{"compound": "Zr5Sb3N", "space_group": "P63/mcm", "system": "(11-22) surface", "method": "r²SCAN", "work function [eV]": 3.79}
{"compound": "AgZn2BO4", "space_group": "I-42m", "method": "r²SCAN", "bulk modulus B_0 [GPa]": 165}
{"compound": "AuGeTe", "space_group": "P-3m1", "method": "r2SCAN+rVV10", "ΔH_f [eV per atom]": 0.08}
{"compound": "RbK2TbV2O8", "space_group": "P-3m1", "method": "r²SCAN", "average volume per atom [Å^3/atom]": 16.8, "measured": "volume 17.04 Å³/atom (diffraction)"}
{"compound": "Ti3GeO8", "space_group": "Cmmm", "system": "(100) surface", "method": "r²SCAN", "IP [eV]": 7.81}
{"compound": "LiZr63", "space_group": "Im-3m", "method": "r²SCAN", "crystallographic density D_x [g/cc]": 6.48, "decomposition energy ΔE_d (compound minus competing phases) [meV atom⁻¹]": 112, "E_coh per atom [eV per atom]": 5.51, "total density of states (TDOS) at E_F [per eV per atom]": 1.44}
{"compound": "ordered ZnSe0.75S0.25", "space_group": "P-43m", "method": "r2SCAN+rVV10", "crystallographic density D_x [g/cc]": 5.09, "decomposition energy ΔE_d (compound minus competing phases) [meV atom⁻¹]": 7, "E_coh per atom [eV per atom]": 3.10}
{"compound": "BaY2NiO5", "space_group": "Immm", "method": "r2SCAN, with faces that a learned potential relaxed and DFT didn't", "5 nm particle formation energy from slabs optimized with a machine learning potential rather than DFT [eV per atom]": -2.922}
{"compound": "V20RuSi4C7", "space_group": "Cm", "system": "no spin", "method": "r²SCAN", "crystallographic density D_x [g/cc]": 6.18, "E_coh per atom [eV per atom]": 5.86, "total density of states (TDOS) at E_F [per eV per atom]": 0.406}
{"compound": "K2Cu2SnTe4", "space_group": "Fmm2", "method": "HSE", "ΔH_f [eV per atom]": -0.59}
{"compound": "MnGe2Se4", "space_group": "C2/m", "system": "(100) surface", "method": "r2SCAN+rVV10", "E_surf [J m⁻²]": 0.13}
{"compound": "Ca6SnO8", "space_group": "Fm-3m", "method": "r²SCAN", "clamped-ion permittivity ε_∞ computed with the r2SCAN functional": 3.35}